Simulation summary

We ran PET-MAD-S 1.6 (machine-learned potential) on GeSiO4 [C2] (at 3 GPa) and found that its volume is 13.9 A^3/atom. We ran PBEsol on Na3PS2Se2 [Cc] (ordered, space group Cc) and found that its volume is 22.4 A^3/atom. When cubic perovskite SrRuO3 (P = 7.5 GPa) is calculated with MACE-MPA-0 (machine-learned potential), the volume is 12.1 A^3/atom. Measurements on SrRuO3 (Pnma) at ambient pressure find a volume of 12.08 Å³/atom (diffraction). We ran r2SCAN on magnesite (MgCO3) and found that its volume is 9.3 A^3/atom. As measured, MgCO3 (R-3c) has a volume of 9.32 Å³/atom (diffraction). We ran PBE+D3(BJ) on WSTe [R3m] and found that its volume is 20.4 A^3/atom. When TiSe [P6_3/mmc] is calculated with revPBE, the volume is 17.6 A^3/atom. As measured, it has a volume of 17.06 Å³/atom (diffraction). We ran PBE on Zn3SSeTe [Cm] (uniaxial [010] strain of -0.8%) and found that its volume is 24.0 A^3/atom. We ran PBEsol on CdMnTe2 [R3m] (remark: not the ground state) and found that its volume is 32.4 A^3/atom. When In5GaN6 [P3m1] (-3% biaxial strain in the (0001) plane) is calculated with PET-OMat-S (machine-learned potential), the volume is 14.8 A^3/atom. We ran PBEsol on MnP-type WP [Pnma] and found that its volume is 14.3 A^3/atom. In experiments on WP (Pnma), the volume is 14.39 Å³/atom (diffraction). We ran r2SCAN on cubic BaTiO3 [Pm-3m] (optimized at 4 GPa from an initial Imma geometry) and found that its volume is 12.5 A^3/atom. In the lab, BaTiO3 (Pm-3m) at ambient pressure shows a volume of 12.89 Å³/atom (diffraction). When SiC [P-6m2] is calculated with PBEsol, the volume is 9.0 A^3/atom. Experiment gives SiC (R3m) a volume of 10.36 Å³/atom (diffraction). We ran PET-OMat-S (machine-learned potential) on rhombohedral Sb [R-3m] and found that its volume is 32.0 A^3/atom. In experiments on Sb (R-3m), the volume is 30.20 Å³/atom (diffraction). When Ba2RuNbO6 [P4/mmm] is calculated with vdW-DF2, the volume is 14.6 A^3/atom. When HfZr2TiSi4 [Pm] is calculated with PBE, the volume is 16.9 A^3/atom. When AgAu2 [Immm] (biaxial ε∥ = -4.5%, (001) plane) is calculated with PBEsol, the volume is 16.5 A^3/atom. When Cr4C3N [Pm-3m] is calculated with PBEsol (remark: not the ground state), the volume is 8.3 A^3/atom. When Al2AsSb [P-4m2] (-2% uniaxial strain along [110]) is calculated with PBE, the volume is 26.7 A^3/atom. When Sn2GeSi [P-4m2] (biaxial ε∥ = -1%, (001) plane) is calculated with PBEsol, the volume is 27.4 A^3/atom. When BaLiTeF [P4/nmm] is calculated with PBE, the volume is 25.3 A^3/atom. When Cd2Zn2S3Se [P3m1] (uniaxial [1-100] strain of +3.6%) is calculated with PBE+D3(BJ), the volume is 23.0 A^3/atom. When cuprite-type Ag2O (uniaxial [110] strain of +0.8%) is calculated with PET-OMat-S (machine-learned potential), the volume is 18.5 A^3/atom. In the lab, unstrained Ag2O (Pn-3m) shows a volume of 17.98 Å³/atom (diffraction). When ScAlN2 [P3m1] is calculated with PET-MAD-S 1.6 (machine-learned potential), the volume is 12.3 A^3/atom. We ran PBEsol on rock-salt ScP and found that its volume is 18.1 A^3/atom. Experimentally, it has a volume of 18.74 Å³/atom (diffraction).